Formula; Space group; System; Method; Remark; Result; experiment
NaLa2TaO6; P2_1/c; under uniaxial strain of +3% in the [100] direction; DFT (PBEsol); -; "E_strain 5.816 meV per atom; uniaxial stress σ (positive in tension) 4.578 GPa"; -
SrZn2Al2; P4/mmm; -; MACE-MPA-0 (machine-learned potential); -; bulk modulus 53 GPa; -
FrOsF6; R-3m; biaxially strained by +1% in the (10-10) plane; hybrid DFT (HSE06); without LO-TO splitting; highest Γ-point phonon frequency 691 cm⁻¹; -
Ruddlesden-Popper Sr2TiO4; I4/mmm; +3.6% shear strain between [110] and [001]; TASK; -; theoretical E_gap 2.85 eV; unstrained Sr2TiO4 (I4/mmm): band gap = 3.5 eV (powder, UV-Vis against BaSO4)
Zn2HfO4; Cmmm; -; DFT (PBEsol); "doubtful: two programs disagree under PBEsol; without LO-TO splitting"; highest Γ-point phonon frequency 678 cm⁻¹; -
Ga4N3As; Cm; -; DFT (PBEsol); -; cell volume per atom 13.8 Å³/atom; -
greenockite (CdS); -; under uniaxial strain of -2.25% in the [1-100] direction; hybrid DFT (HSE06); -; lowest Γ-point phonon frequency excluding acoustic modes (imaginary reported as negative) 44.53 cm⁻¹; -
MgZnHg2O4; P-1; -; DFT (PBEsol); -; "hole effective mass (harmonic mean over directions) 1.169 m_e; polycrystalline shear modulus in the Voigt-Reuss-Hill approximation 34.48 GPa; modulus of elasticity (Hill average) 92.43 GPa; largest normal-mode wavenumber at the simulation cell's Brillouin-zone center 621.4 cm⁻¹; enthalpy of mixing ΔH_mix from the C2/c end members MgHgO2 and ZnHgO2 0.257 meV per atom; polycrystalline Poisson's ratio ν (Hill average) 0.340"; -
Si5GeSn4; R3m; at 2 GPa; rev-vdW-DF2; -; cell volume per atom 26.0 Å³/atom; -
CsAcSeTe; R3m; -2.4% uniaxial strain along [0001]; PET-OMat-S (machine-learned potential); without LO-TO splitting; highest Γ-point phonon frequency 123 cm⁻¹; -
Mo2BSn; P6_3/mmc; -; hybrid DFT (HSE06); -; density of states within about 0.2 eV of the Fermi energy 0.469 states/eV per atom; -
PdTeO3; P21/m; -0.5% biaxial strain in the (001) plane; r²SCAN+rVV10; -; "lattice constant a 3.865 Å; b 6.214 Å; cell parameter along the c axis 6.429 Å; density 6.228 g/cm^3; mean nearest-neighbour (NN) spacing 1.929 Å; minimum first-shell distance around Te 1.890 Å"; -